Calculated properties

Al2LaO6Y (I-42m), (001) biaxial strain, ε = -3.6%; DFT (PBEsol); cell length a 5.073 Å; cell length c 7.766 Å; D_calc 6.278 g/cm3; mean nearest-neighbour distance 1.971 Å; min. La–1NN distance 2.488 Å; longest La bond length in the first coordination shell 2.845 Å
ordered Ge1.5Si1.5N4 (P-6); DFT (PBE); cell length a 7.886 Å; cell length c 3.015 Å; D_calc 4.236 g/cm3; mean nearest-neighbour distance 1.775 Å
Ga3Mg2O8Sc (Cm), (001) biaxial strain, ε = -1.5%; DFT (PBE); cell length a 16.80 Å; cell parameter along the b axis 3.236 Å; cell length c 5.790 Å; D_calc 4.569 g/cm3; mean nearest-neighbour distance 1.962 Å; min. Ga–1NN distance 1.893 Å
Ru3NiGe6 (P-4c2); DFT (PBE); cell length a 5.772 Å; cell length c 9.235 Å
Co3O4 (Fd-3m); DFT (PBEsol) (remark: not the ground state); cell length a 7.981 Å; D_calc 6.291 g/cm3; mean nearest-neighbour distance 1.900 Å; min. Co–1NN distance 1.899 Å; longest Co bond length in the first coordination shell 1.902 Å; vs experiment: a = 8.082 Å (301 K, diffraction), density = 6.11 g/cm³ (spinel, X-ray density)
HfO2PbS (P4/mmm), at 5 GPa; DFT (PBE); cell length a 4.097 Å; cell length c 5.092 Å; D_calc 8.738 g/cm3; mean nearest-neighbour distance 2.318 Å; min. S–1NN distance 2.546 Å; longest S bond length in the first coordination shell 2.897 Å
In3GaN4 (Pm), +0.8% uniaxial strain along [010]; DFT (PBEsol); cell length a 5.577 Å; cell parameter along the b axis 3.467 Å; cell length c 5.972 Å; D_calc 6.761 g/cm3; mean nearest-neighbour distance 2.051 Å; min. In–1NN distance 2.123 Å
AlGaInS6Sc (R3); DFT (PBE); cell length a 6.375 Å; cell length c 17.11 Å; D_calc 3.712 g/cm3; mean nearest-neighbour distance 2.469 Å; min. Ga–1NN distance 2.456 Å; longest Ga bond length in the first coordination shell 2.562 Å
B6Co21Lu2 (Fm-3m); DFT (PBE); cell length a 10.61 Å
Ag3VO4 (C2/c), -1.5% biaxial strain in the (001) plane; DFT (r2SCAN); cell length a 9.931 Å; cell parameter along the b axis 4.910 Å; cell length c 10.35 Å; D_calc 6.385 g/cm3; mean nearest-neighbour distance 1.908 Å; min. Ag–1NN distance 2.160 Å; vs experiment: Ag3VO4 (C2/c): a = 10.188, b = 4.975, c = 10.201 Å (single crystal, 153 K, single-crystal X-ray diffraction, on the paper's own axes)
In2SeS (P3m1); PBE+D3(BJ); cell length a 3.960 Å; cell length c 16.32 Å; D_calc 5.104 g/cm3; mean nearest-neighbour distance 2.598 Å; min. S–1NN distance 2.551 Å; longest S bond length in the first coordination shell 2.552 Å
AsBi5Se3Te3 (P3m1); PBE+D3(BJ); cell length a 4.241 Å; cell length c 22.87 Å; D_calc 8.106 g/cm3; mean nearest-neighbour distance 2.963 Å; min. Se–1NN distance 2.758 Å; longest Se bond length in the first coordination shell 3.091 Å